Computed values

At the DFT (r2SCAN) level, the point defect Bi_Si (next to 7 Co and 1 Pt) in Co3Pt2NiSi3 [P3m1, #156] (sublattice concentration 1/12) shows a lattice parameter a of 3.848 angstrom, a c lattice constant of 9.464 angstrom, a mean dopant–neighbour distance over the 8 closest atoms of 2.521 angstrom and a lattice volume change on a per-atom basis of 3.080 %.

According to DFT (r2SCAN), the point defect Pt_Ru (next to 1 In, 7 Nb and 6 Ru) in Nb3Ru4In [R-3m, #166] (sublattice concentration 1/16) has a lattice parameter a of 4.468 angstrom, a c lattice constant of 22.18 angstrom, a mean dopant–neighbour distance over the 14 closest atoms of 2.977 angstrom and a lattice volume change on a per-atom basis of 0.611 %.

According to DFT (r2SCAN), Au substituting for Mg (10-fold site) in BaMg8Al4 [I4/mmm] (1 in 32) has a lattice parameter a of 9.998 angstrom, a c lattice constant of 5.763 angstrom, a mean dopant–neighbour distance over the 10 closest atoms of 2.951 angstrom and a lattice volume change on a per-atom basis of -1.163 %.

At the DFT (r2SCAN) level, the point defect Cl_S in Pt2SSe [P-4m2, #115] (sublattice concentration 1/8) shows a lattice parameter a of 3.589 angstrom, a c lattice constant of 6.309 angstrom, a mean dopant–neighbour distance over the 4 closest atoms of 2.440 angstrom and a lattice volume change on a per-atom basis of 1.000 %.

According to DFT (r2SCAN), TaNb2WC4 [R3m] has a lattice parameter a of 3.145 angstrom, a c lattice constant of 30.77 angstrom, a mass density of 11.31 g/cc, a mean nearest-neighbor separation of 2.208 angstrom and a minimum nearest-neighbour distance of 2.193 angstrom.

At the DFT (r2SCAN) level, tetragonal PdO shows a lattice parameter a of 3.054 angstrom and a c lattice constant of 5.367 angstrom. In experiments on it, a = 3.03, c = 5.33 Å (X-ray and neutron diffraction).

At the DFT (r2SCAN) level, Al4N3P [Pm, #6] shows a lattice parameter a of 5.286 angstrom, a lattice constant b of 3.275 angstrom and a c lattice constant of 5.751 angstrom.

According to DFT (PBEsol), In7P2As2Sb3 [P1, #1] has a lattice parameter a of 4.383 angstrom, a lattice constant b of 9.806 angstrom and a c lattice constant of 10.77 angstrom.

At the hybrid DFT (HSE06) level, CaZn2O3 [Immm, #71] shows a lattice parameter a of 3.174 angstrom, a lattice constant b of 4.260 angstrom, a c lattice constant of 10.34 angstrom, a mass density of 5.197 g/cc, a mean nearest-neighbor separation of 2.071 angstrom and an average distance from Ca to its 8 nearest neighbors of 2.580 angstrom.

According to DFT (r2SCAN), MoMnGaC [P-3m1, #164] has a lattice parameter a of 2.973 angstrom, a c lattice constant of 12.81 angstrom, a mass density of 7.879 g/cc, a mean nearest-neighbor separation of 2.206 angstrom and a minimum nearest-neighbour distance of 1.996 angstrom.

At the hybrid DFT (HSE06) level, Sc2PbZrO6 [R3, #146] shows a lattice parameter a of 5.554 angstrom and a c lattice constant of 14.62 angstrom.

At the DFT (r2SCAN) level, the point defect Pd_Pt in HfPtGe [P31m, #157] (sublattice concentration 1/9) shows a lattice parameter a of 6.733 angstrom, a c lattice constant of 3.884 angstrom, a mean dopant–neighbour distance over the 12 closest atoms of 2.893 angstrom and a lattice volume change on a per-atom basis of -0.051 %.

At the DFT (r2SCAN) level, CaMg14Zr [P4/mmm] shows a lattice parameter a of 6.498 angstrom and a c lattice constant of 8.888 angstrom.

According to DFT (r2SCAN), the point defect N_S (site 1 of 2) in In3Se2S2 [R3m, #160] (sublattice concentration 1/8) has a lattice parameter a of 7.838 angstrom, a c lattice constant of 19.65 angstrom, a mean dopant–neighbour distance over the 4 closest atoms of 2.245 angstrom and a lattice volume change on a per-atom basis of -3.763 %.

According to DFT (r2SCAN), P substituting for S in AgHS [Ama2] (1 in 8) has a lattice parameter a of 6.117 angstrom, a lattice constant b of 6.025 angstrom, a c lattice constant of 5.762 angstrom, a ⟨dNN⟩ at the dopant site of 1.417 angstrom and a lattice volume change on a per-atom basis of -0.779 %.

At the r2SCAN+D3(BJ) level, the point defect As_Se in VZrS2Se2 [P-3m1, #164] (with 12.5% arsenic) shows a lattice parameter a of 3.547 angstrom, a c lattice constant of 11.80 angstrom, a mean dopant–neighbour distance over the 3 closest atoms of 2.502 angstrom and a lattice volume change on a per-atom basis of -0.836 %.

At the DFT (r2SCAN) level, BaBr2F8 [I-4, #82] shows a lattice parameter a of 9.678 angstrom and a c lattice constant of 8.006 angstrom.

According to DFT (PBEsol), baddeleyite-type TiO2 [P21/c] has a lattice parameter a of 4.788 angstrom, a lattice constant b of 4.871 angstrom, a c lattice constant of 5.006 angstrom, a mass density of 4.615 g/cc, a mean nearest-neighbor separation of 1.917 angstrom and an interaxial angle β in the conventional cell of 100.0 deg. Measurements on TiO2 (P21/c) find a density of 4.72 g/cm³ (akaogiite).

According to DFT (r2SCAN), Sn substituting for In (site 2 of 2) in In2GaAl3As6 [P3m1] (1 in 8) has a lattice parameter a of 4.116 angstrom, a c lattice constant of 20.25 angstrom, a mean dopant–neighbour distance over the 4 closest atoms of 2.626 angstrom and a lattice volume change on a per-atom basis of 0.532 %.

According to DFT (r2SCAN), Nb2AsP [P1, #1] has a lattice parameter a of 3.388 angstrom, a lattice constant b of 6.272 angstrom and a c lattice constant of 6.815 angstrom.

According to hybrid DFT (HSE06), Cs2NiH4 [I4/mmm, #139] has a lattice parameter a of 6.278 angstrom, a c lattice constant of 8.337 angstrom, a mass density of 3.321 g/cc, a mean nearest-neighbor separation of 1.990 angstrom and a minimum nearest-neighbour distance of 1.538 angstrom.

According to DFT (r2SCAN), Ni3CuS8 [R-3] has a lattice parameter a of 8.015 angstrom and a c lattice constant of 9.697 angstrom.

According to DFT (r2SCAN), Ti4Fe5Al [P4/mmm, #123] has a lattice parameter a of 2.924 angstrom and a c lattice constant of 14.54 angstrom.

According to DFT (r2SCAN), Fe2Ge [P-62m, #189] (remark: doubtful: the cell's symmetry or starting geometry may have kept it from a lower structure) has a lattice parameter a of 6.521 angstrom and a c lattice constant of 3.054 angstrom.

At the DFT (r2SCAN) level, the point defect Pt_Rh (9-fold site) in YRh4Ga6 [P-6m2, #187] (sublattice concentration 1/12) shows a lattice parameter a of 7.363 angstrom, a c lattice constant of 3.789 angstrom, a mean dopant–neighbour distance over the 9 closest atoms of 2.636 angstrom and a lattice volume change on a per-atom basis of 0.312 %.

At the DFT (r2SCAN) level, Hf3ZrSb2As2 [P3m1] shows a lattice parameter a of 3.913 angstrom and a c lattice constant of 13.18 angstrom.

According to DFT (r2SCAN), the point defect Cd_Na in CsNa2TaS4 [I-42m, #121] (sublattice concentration 1/8) has a lattice parameter a of 7.247 angstrom, a c lattice constant of 8.982 angstrom, a mean dopant–neighbour distance over the 4 closest atoms of 2.722 angstrom and a lattice volume change on a per-atom basis of -0.493 %.

At the DFT (r2SCAN) level, Sb substituting for Ge (5-fold site) in Y2Cu4AlGe3 [C222] (1 in 9) shows a lattice parameter a of 5.678 angstrom, a lattice constant b of 5.686 angstrom, a c lattice constant of 10.48 angstrom, a mean dopant–neighbour distance over the 5 closest atoms of 2.572 angstrom and a lattice volume change on a per-atom basis of 1.756 %.

According to DFT (PBEsol), CeSi [Pnma, #62] has a lattice parameter a of 8.108 angstrom, a lattice constant b of 3.835 angstrom, a c lattice constant of 5.728 angstrom, a mass density of 6.274 g/cc, a mean nearest-neighbor separation of 2.721 angstrom and a minimum nearest-neighbour distance of 2.452 angstrom. In experiments on it, a = 8.3, b = 3.955, c = 5.952 Å (diffraction, on the paper's own axes) and the density is 5.67 g/cm³ (X-ray density).

At the DFT (r2SCAN) level, the point defect Cd_Ca in SrCaRh2Ge2 [P4mm, #99] (sublattice concentration 1/4) shows a lattice parameter a of 4.171 angstrom, a c lattice constant of 7.405 angstrom, a mean dopant–neighbour distance over the 8 closest atoms of 3.051 angstrom and a lattice volume change on a per-atom basis of -1.372 %.

According to DFT (r2SCAN), MgGa2 [I4/mmm] has a lattice parameter a of 3.031 angstrom and a c lattice constant of 11.96 angstrom.

According to DFT (r2SCAN), N substituting for O in La3SeO3 [R-3] (16.7% N) has a lattice parameter a of 7.058 angstrom, a c lattice constant of 21.70 angstrom, a mean dopant–neighbour distance over the 4 closest atoms of 2.385 angstrom and a lattice volume change on a per-atom basis of 1.408 %.